{"compound": "Rb2RhH5", "space_group": "P4/mmm, #123", "method": "r2SCAN", "average volume per atom [A^3/atom]": 17.3}
{"compound": "CaAgI3", "space_group": "R-3c, #167", "method": "r2SCAN+rVV10", "average volume per atom [A^3/atom]": 37.6}
{"compound": "Li2O2", "space_group": "P-62m, #189", "system": "temperature: 300, grain: 5", "method": "Boltzmann equation in r2SCAN", "lattice thermal conductivity (κxx + κyy + κzz)/3 at 300 K (r2SCAN, BTE) [W/m-K]": 7.94, "lowest directional κL at 300 K (r2SCAN, phonon BTE) [W/m-K]": 6.74, "ratio of maximum to minimum directional lattice thermal conductivity at 300 K from the Boltzmann transport equation with the r2SCAN functional": 1.53, "mean relative spectral width of the phonon modes at 300 K from Boltzmann transport theory at the r²SCAN level [%]": 5.1, "wave-like tunneling fraction of the lattice thermal conductivity at 300 K from the Boltzmann transport equation with r2SCAN [%]": 14, "r2SCAN-BTE mean phonon thermal conductivity κph at 300 K with 5 nm grains [W/m-K]": 3.92}
{"compound": "Ba3SiS", "space_group": "Pm-3m, #221", "method": "r2SCAN+rVV10", "formation energy per atom [eV/atom]": -0.90}
{"compound": "La2Os2I", "space_group": "P63/mmc, #194", "method": "r2SCAN+rVV10", "density [g/cm^3]": 9.11, "decomposition energy ΔEd (compound minus competing phases) [meV per atom]": -40, "cohesive energy [eV/atom]": 6.08, "density of states at the Fermi energy [per eV per atom]": 1.10}
{"compound": "skutterudite CoAs3", "space_group": "Im-3, #204", "measured": "thermal conductivity = 12.5 W/(m K) (polycrystal, 99.6% dense, 295 K, measured total)", "method": "Boltzmann equation in r2SCAN", "avg. lattice thermal conductivity (LTC) at 300 K with the r2SCAN meta-GGA [W/m-K]": 23.5}
{"compound": "Li2PtH2", "space_group": "I4/mmm, #139", "method": "r2SCAN", "average volume per atom [A^3/atom]": 9.9}
{"compound": "Ba3Rh4Pb4", "space_group": "I-43m, #217", "method": "PBEsol", "e-ph-limited resistivity at 300 K, minimised over current direction [μΩ-cm]": 112.57, "maximum-to-minimum directional resistivity ratio": 1.00, "phonon-limited electrical resistivity at 77 K from the Ziman formula [μΩ-cm]": 23.38, "temperature coefficient of the phonon-limited resistivity at 300 K [% per K]": 0.34, "Drude relaxation time at 300 K [fs]": 9.9, "plasma frequency (PBEsol) [eV]": 2.10}
{"compound": "SrNb2V2O11", "space_group": "Cm, #8", "method": "crystal optics for second-harmonic generation (r2SCAN's bands, shifted to HSE06's gap)", "shortest phase-matched second-harmonic wavelength [nm]": 373, "refractive-index anisotropy at 1064 nm": 0.156, "walk-off angle along the optimal phase-matching direction at 1064 nm [deg]": 2.9}
{"compound": "Na6OS2", "space_group": "P-62m", "method": "r2SCAN", "magnetization M [μB per atom]": 0.00}
{"compound": "Cs2ReI6", "space_group": "Fm-3m", "method": "r2SCAN+rVV10", "density [g/cm^3]": 5.44, "decomposition energy ΔEd (compound minus competing phases) [meV per atom]": -49, "cohesive energy [eV/atom]": 2.93}
{"compound": "VH2BO5", "space_group": "Cc, #9", "method": "r2SCAN", "density [g/cm^3]": 2.99, "cohesive energy [eV/atom]": 5.30}
{"compound": "Sr2GaPb", "space_group": "Amm2, #38", "method": "PBE", "formation energy per atom [eV/atom]": -0.50}
{"compound": "LiHoIn2", "space_group": "Cmcm, #63", "method": "r2SCAN", "density [g/cm^3]": 7.33, "decomposition energy ΔEd (compound minus competing phases) [meV per atom]": -7, "density of states at the Fermi energy [per eV per atom]": 0.34}
{"compound": "AsNS2F6", "space_group": "C2/m, #12", "method": "HSE06", "calculated band gap [eV]": 3.31}
{"compound": "Sr3RuRh5P6", "space_group": "C2, #5", "method": "r2SCAN", "average volume per atom [A^3/atom]": 18.4}
{"compound": "TaPt2", "space_group": "Cmcm", "system": "element: Ta", "method": "r2SCAN+rVV10", "Vzz(Ta) [10²¹ V/m²]": -8.39, "tantalum quadrupole asymmetry parameter": 0.00, "nuclear quadrupole coupling constant of tantalum-181 [MHz]": 643.24, "highest tantalum-181 quadrupole resonance frequency [MHz]": 137.84}
{"compound": "CsCuMgS2", "space_group": "I-4m2, #119", "method": "r2SCAN+rVV10", "lowest optic-mode frequency ω_opt,min [cm^-1]": 65, "maximum zone-center phonon frequency with LO-TO splitting [cm^-1]": 398, "Cu vibrational wavenumber (in phase with its own images) [cm^-1]": 101}
{"compound": "ZrTa2Mo", "space_group": "Fm-3m, #225", "method": "r2SCAN+rVV10", "average volume per atom [A^3/atom]": 18.0}
{"compound": "MgCu2Ga", "space_group": "Fm-3m, #225", "method": "PBE", "magnetization M [μB per atom]": 0.00}
{"compound": "InF3", "space_group": "R-3c, #167", "measured": "band gap = 8.2 eV, density = 4.39 g/cm³ (hexagonal, 298 K)", "method": "HSE06", "calculated Eg (direct) [eV]": 6.32, "density [g/cm^3]": 4.33, "decomposition energy ΔEd (compound minus competing phases) [meV per atom]": -892}
{"compound": "NaCaAg2Te4", "space_group": "I4mm, #107", "method": "r2SCAN+rVV10", "density [g/cm^3]": 6.11, "decomposition energy ΔEd (compound minus competing phases) [meV per atom]": 30, "cohesive energy [eV/atom]": 3.18, "density of states at the Fermi energy [per eV per atom]": 0.19}
{"compound": "MgCd2Sb2", "space_group": "P-3m1, #164", "method": "r2SCAN+rVV10", "average volume per atom [A^3/atom]": 26.3}
{"compound": "KLaS2", "space_group": "R-3m, #166", "system": "temperature: 300", "method": "Boltzmann equation in PET-MAD, on a structure that the potential relaxed and DFT didn't", "mean lattice thermal conductivity κL at 300 K (BTE, machine learning potential) [W/m-K]": 3.57, "lattice thermal conductivity along the most conductive direction at 300 K from the Boltzmann transport equation with a machine-learned potential [W/m-K]": 4.26, "lattice thermal conductivity along the least conductive direction at 300 K (BTE, machine-learned potential) [W/m-K]": 2.20, "κph anisotropy ratio (max/min, 300 K, MLFF + BTE)": 1.94, "Tr(κL)/3 of the isotope-pure crystal at 300 K from the phonon Boltzmann equation with an ML interatomic potential [W/m-K]": 3.59, "average phonon linewidth as a percentage of frequency at 300 K from a BTE calculation with a machine learning potential (MLP) [%]": 1.9}